First-principles data

compound  space group  system  method  remark  mean atomic volume [A^3/atom]  experiment
GaAl2N3  P3m1  -  DFT (PBE)  -  11.0  -
Ba2ZnN2 (barium zinc nitride)  I4/mmm  -  PET-MAD-S 1.6 (machine-learned potential)  -  22.4  volume 22.51 Å³/atom (diffraction)
MgSnO2 (magnesium tin oxide)  P4mm  -  rev-vdW-DF2  -  17.9  -
Pb2ZnF6  I4/mmm  -  optB88-vdW  -  14.2  -
PbAs2O6  P-31m  -  PET-OMat-S (machine-learned potential)  -  13.3  -
Ta2Se8I  I422  -  DFT (PBEsol)  -  26.3  -
TaWNb  P3m1  -  PET-OMat-S (machine-learned potential)  -  18.0  -
Ti2S3O  Amm2  -1.6% [010] uniaxial strain  PET-OMat-S (machine-learned potential)  -  16.8  -
B2NAs  P-6m2  -  DFT (LDA)  -  12.7  -
VW2N3 (vanadium tungsten nitride)  P-6m2  -  rSCAN  -  9.7  -
Cd3Se2Te  P3m1  P3m1 atomic arrangement with 33% mixed pairs  bond-order (force field)  -  29.6  -
SnPbSi2O8  Pmmm  -  DFT (PBE)  -  11.0  -
Pb6S5Se  C2/m  biaxially strained by +3% in the (100) plane  DFT (PBEsol)  -  27.1  -
ordered HgS0.5Te0.5  R-3m  -  DFT (LDA)  -  23.1  -
Pt-Ni-Al compound PtNi3Al4  R3  -  DFT (LDA)  -  12.4  -
MgY2NiCu  Cmmm  -  DFT (PBEsol)  -  20.2  -
LuCoTeSe  P3m1  -  PET-OMat-S (machine-learned potential)  doubtful: it relaxed to a cell whose proportions differ from the given one's by over 8%  23.1  -
Ti-Ni compound Ti2Ni  Fd-3m  at 1.5 gigapascals  MEAM (force field)  -  14.5  Ti2Ni (Fd-3m) at ambient pressure: volume 14.94 Å³/atom (diffraction)
CrAlO2Cl2  Pmm2  -1.5% [010] uniaxial strain  rev-vdW-DF2  -  15.3  -
α-Mg3Sb2  -  +1.6% [0001] uniaxial strain  PET-OMat-S (machine-learned potential)  -  26.8  unstrained Mg3Sb2 (P-3m1): volume 26.18 Å³/atom (diffraction)
CrI2  P21  -3% uniaxial strain along [100]  SevenNet-l3i5+D3(BJ) (machine-learned potential)  -  31.2  unstrained CrI2 (Cmc21): volume 33.43 Å³/atom (diffraction)
HfVSiGe  Pmm2  -  PET-MAD-S 1.6 (machine-learned potential)  doubtful: it relaxed to a cell whose proportions differ from the given one's by over 8%  16.3  -
BaSb2 (barium antimonide)  P21/m  biaxially strained by +3% in the (001) plane  DFT (PBEsol)  -  34.5  -
δ′-NbN  -  -  DFT (PBEsol)  -  10.6  volume 10.55 Å³/atom (diffraction)
ordered Sn0.5Ge0.5  I-4m2  +2% [110] uniaxial strain  GFN1-xTB (tight binding)  -  20.1  -
tetragonal SrTiO3  I4/mcm  -  DFT (PBE)  -  12.2  volume 11.84 Å³/atom (diffraction)
ordered Zr0.5Ti0.5N  R-3m  biaxially strained by +1.5% in the (0001) plane  PET-OMAD-S (machine-learned potential)  -  10.7  -
SiC  P63/mmc  -  DFT (PBEsol)  -  8.3  SiC (R3m): volume 10.33 Å³/atom (diffraction)
Ni-Li compound NiLi  Pm-3m  -  DFT (PBEsol)  -  10.7  -
PbCdS2 (lead cadmium sulfide)  P3m1  -  SevenNet-l3i5 (machine-learned potential)  -  30.9  -
Ru  Fm-3m  -  DFT (PBE)  -  13.8  Ru (P63/mmc): volume 13.55 Å³/atom (diffraction)
NaCl-type NaBr  -  -  SevenNet-0 (machine-learned potential)  -  27.4  volume 26.65 Å³/atom (305 K, diffraction)